Relaxed structures from a DFT study of Ni on Al's site in AlP (F-43m)

They can include metastable forms and reference structures, such as a clean host or a free molecule. Learned potentials proposed many of the starting structures, and made any amorphous part.

A periodic cell (Al26NiP27, charge +3), relaxed in HSE06 with forces of up to 0.13 eV/Å left:
54
Lattice="-8.2175 0 8.2175 0 8.2175 8.2175 -8.2175 8.2175 0" pbc="T T T"
Al -2.711 2.72 0.024
Al -5.478 5.494 0.039
Al -5.466 2.77 2.722
Al -2.754 0.071 2.771
Al -0.045 2.733 2.751
Al -8.174 5.476 2.781
Al -5.472 8.202 2.766
P -4.108 4.118 4.109
P -6.848 6.85 4.145
P -9.589 9.593 4.145
Al -5.466 0.077 5.447
Al -0.053 5.485 5.445
Al -8.181 2.733 5.463
Al -2.745 2.769 5.489
Al -10.946 5.474 5.491
Al -5.467 5.483 5.487
Al -8.221 8.225 5.506
Al -5.484 10.961 5.487
P -6.855 4.102 6.848
P -4.105 6.863 6.846
P -9.594 6.834 6.858
P -12.316 9.588 6.85
P -6.851 9.588 6.859
P -9.578 12.338 6.852
Al -5.499 2.721 8.176
Al -8.213 5.486 8.215
Al -2.739 5.495 8.176
Al -10.949 8.225 8.217
Al -5.485 8.227 8.218
Al -8.216 10.972 8.219
Ni -8.224 16.393 8.227
P -9.577 4.103 9.579
P -6.842 6.838 9.578
P -12.327 6.856 9.593
P -15.143 9.477 9.555
P -9.586 9.587 9.578
P -4.112 9.588 9.58
P -12.329 12.314 9.586
P -6.858 12.338 9.589
P -9.538 15.111 9.604
Al -10.96 5.478 10.943
Al -5.491 5.476 10.945
Al -8.21 8.227 10.927
Al -10.95 10.956 10.95
P -9.589 6.855 12.291
P -12.33 9.598 12.329
P -6.845 9.597 12.288
P -15.06 12.318 12.324
P -9.597 12.311 12.335
P -12.329 15.041 12.329
Al -10.953 8.212 13.672
P -9.489 9.474 15.101
P -12.327 12.317 15.073
P -15.113 15.127 15.066

A periodic cell (Al26NiP27, charge +1), relaxed in HSE06:
54
Lattice="-8.2175 0 8.2175 0 8.2175 8.2175 -8.2175 8.2175 0" pbc="T T T"
Al -5.5 5.514 0.022
Al -2.745 0.053 2.727
Al -2.735 5.413 2.72
Al -8.2 5.512 2.724
Al -8.224 10.913 2.749
Al -5.423 8.156 2.798
P -4.118 4.074 4.1
P -6.84 6.823 4.139
P -9.585 9.57 4.132
Al -2.803 8.173 5.414
Al -5.496 0.055 5.471
Al -5.497 5.413 5.485
Al -0.042 5.518 5.482
Al -8.213 8.193 5.497
Al -10.957 10.955 5.48
Al -5.499 10.957 5.483
P -6.873 4.041 6.849
P -4.15 6.83 6.824
P -6.862 9.591 6.848
P -9.594 12.336 6.842
P -9.584 6.824 6.853
P -12.308 9.569 6.851
Ni -8.228 0.19 8.21
Al -8.227 5.432 8.209
Al -2.733 5.518 8.176
Al -10.942 8.193 8.222
Al -5.508 8.196 8.201
Al -13.694 10.911 8.207
Al -2.757 10.914 8.189
Al -8.224 10.964 8.212
P -9.52 15.158 9.518
P -9.584 4.04 9.566
P -12.301 6.824 9.596
P -6.871 6.825 9.564
P -15.026 9.447 9.636
P -9.591 9.592 9.572
P -4.139 9.576 9.562
P -12.327 12.338 9.582
P -6.858 12.338 9.58
Al -5.494 5.485 10.943
Al -8.236 8.197 10.925
Al -10.954 10.957 10.938
Al -5.496 10.952 10.937
P -9.613 6.83 12.283
P -12.337 9.615 12.317
P -6.874 9.578 12.291
P -15.071 12.34 12.33
P -9.603 12.342 12.303
P -12.336 15.063 12.319
Al -8.25 10.916 13.672
Al -10.962 13.699 13.693
P -9.637 9.461 15.005
P -12.35 12.341 15.053
P -15.142 15.161 15.129

A periodic cell (Al26NiP27, charge +3), relaxed in DD-RSH-CAM with forces of up to 0.12 eV/Å left:
54
Lattice="-8.2175 0 8.2175 0 8.2175 8.2175 -8.2175 8.2175 0" pbc="T T T"
Al -5.445 5.47 0.033
Al -0.023 2.73 2.73
Al -5.472 2.779 2.726
Al -2.77 0.077 2.776
Al -8.187 5.459 2.8
P -4.107 4.117 4.11
P -6.847 6.851 4.134
P -9.588 9.598 4.135
Al -5.448 0.08 5.442
Al -8.209 2.731 5.485
Al -2.736 2.776 5.486
Al -10.95 5.48 5.49
Al -5.473 5.499 5.487
Al -8.226 8.236 5.496
Al -5.488 10.967 5.484
P -6.849 4.099 6.846
P -4.109 6.861 6.843
P -12.306 9.597 6.846
P -9.592 6.832 6.855
P -6.856 9.583 6.857
P -9.576 12.34 6.85
Al -10.934 2.731 8.205
Al -5.49 2.729 8.194
Al -8.214 5.49 8.214
Al -2.767 5.474 8.177
Al -10.953 8.236 8.214
Al -5.48 8.243 8.22
Al -8.216 10.98 8.219
Ni -8.246 16.37 8.228
P -9.587 4.098 9.579
P -6.846 6.836 9.579
P -12.325 6.851 9.593
P -15.052 9.562 9.604
P -9.585 9.583 9.578
P -4.119 9.6 9.582
P -12.332 12.307 9.593
P -6.858 12.338 9.588
P -9.686 14.97 9.722
Al -10.952 5.495 10.943
Al -5.489 5.481 10.942
Al -8.207 8.241 10.937
Al -13.688 8.235 10.975
Al -10.949 10.961 10.956
P -9.59 6.855 12.304
P -12.33 9.594 12.331
P -6.845 9.601 12.299
P -15.063 12.311 12.31
P -9.596 12.3 12.348
P -12.329 15.039 12.326
Al -8.253 5.476 13.653
Al -10.946 8.256 13.686
P -14.963 14.995 14.964
P -9.571 9.556 15.061
P -12.324 12.309 15.063

A periodic cell (Al26NiP27, charge +1), relaxed in DD-RSH-CAM:
54
Lattice="-8.2175 0 8.2175 0 8.2175 8.2175 -8.2175 8.2175 0" pbc="T T T"
Al -5.475 5.473 0.029
Al -2.751 0.039 2.732
Al -0.019 2.722 2.74
Al -2.738 5.441 2.726
Al -8.194 5.473 2.746
Al -5.442 8.175 2.776
P -4.117 4.093 4.102
P -6.846 6.835 4.124
P -9.587 9.578 4.117
Al -2.782 8.192 5.437
Al -5.488 0.04 5.467
Al -2.746 2.733 5.471
Al -5.493 5.441 5.48
Al -0.045 5.482 5.465
Al -8.221 8.199 5.486
Al -5.492 10.947 5.479
P -6.869 4.075 6.844
P -9.592 6.834 6.847
P -4.136 6.839 6.829
P -12.319 9.578 6.847
P -6.859 9.585 6.843
P -9.594 12.32 6.841
Ni -8.243 0.143 8.193
Al -5.48 2.719 8.196
Al -8.226 5.454 8.21
Al -2.752 5.483 8.169
Al -10.953 8.2 8.216
Al -5.497 8.203 8.205
Al -8.225 10.948 8.212
Al -2.759 10.938 8.199
P -9.592 4.074 9.567
P -12.313 6.834 9.59
P -6.864 6.838 9.571
P -9.595 9.585 9.577
P -4.13 9.581 9.569
P -12.33 12.326 9.585
P -6.856 12.32 9.581
P -9.601 15.035 9.605
P -14.994 9.562 9.665
Al -5.499 5.477 10.938
Al -8.231 8.202 10.938
Al -10.957 10.947 10.945
Al -5.488 10.948 10.948
P -9.608 6.84 12.3
P -12.336 9.598 12.318
P -6.868 9.582 12.305
P -15.07 12.327 12.325
P -9.602 12.332 12.309
P -12.338 15.055 12.317
Al -8.241 10.941 13.674
Al -10.96 13.692 13.695
P -9.672 9.58 14.975
P -12.344 12.33 15.053
P -15.05 15.035 15.051
